DFT results

crystal  symmetry  case  functional  remark  result  measured
ordered In₀.₅Ga₀.₅As  P4̄m2, #115  on the lattice of InGaSb2  PET-OMat-S (machine-learned potential)  -  shear modulus (Hill average) 21.60 GPa; Young's modulus (Hill average) 43.89 GPa; elastic constant C11 45.33 GPa; elastic constant C12 -3.12 GPa; elastic constant C13 2.76 GPa; elastic constant C33 40.54 GPa  -
HfZr₂TiN₄  Cm, #8  -  SevenNet-l3i5 (machine-learned potential)  -  shear modulus (Hill average) 129.1 GPa; Young's modulus (Hill average) 331.9 GPa; highest zone-centre vibration of the computed cell 684.1 cm⁻¹; energy relative to the Pmm2 order with 62% unlike pairs -3.823 meV/atom; Poisson's ratio (Hill average) 0.285; longitudinal speed of sound in a polycrystal 7.173 km/s  -
cubic mercury telluride  F4̄3m, #216  -  SevenNet-0+D3(BJ) (machine-learned potential)  -  shear modulus (Hill average) 6.50 GPa; Young's modulus (Hill average) 18.47 GPa; elastic constant C11 43.94 GPa; elastic constant C12 37.15 GPa; elastic constant C44 10.01 GPa; Poisson's ratio (Hill average) 0.422  shear modulus = 14.6 GPa (290 K, Hill average from single-crystal stiffnesses), Young's modulus = 39.4 GPa (290 K, Hill average from single-crystal stiffnesses), C11 = 54.8 GPa (zincblende, 290 K), C12 = 36.76 GPa (single crystal, 290 K, ultrasonic), C44 = 21.2 GPa (300 K), Poisson's ratio = 0.344 (isotropic average of measured elastic constants)
copper gallium oxide (CuGaO₂)  R3m, #160  -  SevenNet-l3i5 (machine-learned potential)  -  shear modulus (Hill average) 18.59 GPa; Young's modulus (Hill average) 52.54 GPa; elastic constant C11 132.7 GPa; elastic constant C12 85.26 GPa; elastic constant C13 86.00 GPa; elastic constant C33 127.6 GPa  -
Hf4VC5  R-3m  -  SevenNet-l3i5 (machine-learned potential)  -  shear modulus (Hill average) 166.9 GPa; Young's modulus (Hill average) 408.6 GPa; elastic constant C11 461.2 GPa; elastic constant C12 129.4 GPa; elastic constant C13 147.9 GPa; elastic constant C33 447.7 GPa  -
Pb₂SnTiO₆  P4/mmm, #123  -  SevenNet-l3i5 (machine-learned potential)  -  shear modulus (Hill average) 80.81 GPa; Young's modulus (Hill average) 206.7 GPa; elastic constant C11 269.2 GPa; elastic constant C12 106.1 GPa; elastic constant C13 98.69 GPa; elastic constant C33 258.1 GPa  -
BaCaTi2O6  Fm-3m  on the lattice of BaSrTi2O6  DFT (r2SCAN)  -  shear modulus (Hill average) 112.6 GPa; Young's modulus (Hill average) 277.4 GPa; elastic constant C11 311.9 GPa; elastic constant C12 103.0 GPa; elastic constant C44 118.3 GPa  -
KBiHf2O6  P4/mmm  -  MACE-MPA-0 (machine-learned potential)  -  shear modulus (Hill average) 64.68 GPa; Young's modulus (Hill average) 171.8 GPa; elastic constant C11 289.3 GPa; elastic constant C12 88.78 GPa; elastic constant C13 103.0 GPa; elastic constant C33 341.0 GPa  -
ordered Hf₀.₅Ti₀.₅N  C2/m, #12  -  SevenNet-l3i5 (machine-learned potential)  -  shear modulus (Hill average) 129.8 GPa; Young's modulus (Hill average) 336.5 GPa; Poisson's ratio (Hill average) 0.296; longitudinal speed of sound in a polycrystal 6.765 km/s; transverse speed of sound in a polycrystal 3.643 km/s; elastic Debye temperature 547.9 K  -
face-centered cubic copper  -  -  GFN1-xTB (tight binding)  -  shear modulus (Hill average) 18.25 GPa; Young's modulus (Hill average) 50.51 GPa; elastic constant C11 86.93 GPa; elastic constant C12 64.78 GPa; elastic constant C44 25.51 GPa; Poisson's ratio (Hill average) 0.383  shear modulus = 48 GPa (bulk), Young's modulus = 130 GPa (fcc, 298 K), C11 = 168.7 GPa (fcc, 300 K, resonant ultrasound spectroscopy), C12 = 121.4 GPa (A1, single crystal, 298 K, adiabatic), C44 = 75.3 GPa (fcc, single crystal, 298 K), Poisson's ratio = 0.343 (rolled)
TiSi₂TaC₄  P3m1, #156  -  PET-OMAD-S (machine-learned potential)  -  shear modulus (Hill average) 82.08 GPa; Young's modulus (Hill average) 215.2 GPa; elastic constant C11 333.5 GPa; elastic constant C12 111.9 GPa; elastic constant C13 114.4 GPa; elastic constant C33 359.6 GPa  -
Fe₄CoNi₃  P4mm, #99  -  MEAM (force field)  -  shear modulus (Hill average) 58.98 GPa; Young's modulus (Hill average) 159.7 GPa; elastic constant C11 318.2 GPa; elastic constant C12 84.26 GPa; elastic constant C13 146.1 GPa; elastic constant C33 244.2 GPa  -
Ca₃CTe  Pm3̄m, #221  -  DFT (PBEsol)  doubtful  shear modulus (Hill average) 36.42 GPa; Young's modulus (Hill average) 87.42 GPa; elastic constant C11 96.72 GPa; elastic constant C12 24.50 GPa; elastic constant C44 36.63 GPa; Poisson's ratio (Hill average) 0.200  -
BaCd₂P₂  P3̄m1, #164  -  DFT (PBE)  -  shear modulus (Hill average) 32.17 GPa; Young's modulus (Hill average) 79.81 GPa; elastic constant C11 99.58 GPa; elastic constant C12 27.83 GPa; elastic constant C13 29.16 GPa  -
CdCu3S3Se  Amm2  -  PET-MAD-S 1.6 (machine-learned potential)  -  shear modulus (Hill average) 14.10 GPa; Young's modulus (Hill average) 39.76 GPa; Poisson's ratio (Hill average) 0.410; longitudinal speed of sound in a polycrystal 4.274 km/s; transverse speed of sound in a polycrystal 1.669 km/s; elastic Debye temperature 208.9 K  -
ordered W₀.₅Mo₀.₅N  Pmc2₁, #26  -  SevenNet-l3i5 (machine-learned potential)  -  shear modulus (Hill average) 108.3 GPa; Young's modulus (Hill average) 293.1 GPa; Poisson's ratio (Hill average) 0.353; longitudinal speed of sound in a polycrystal 6.214 km/s; transverse speed of sound in a polycrystal 2.963 km/s; elastic Debye temperature 455.2 K  -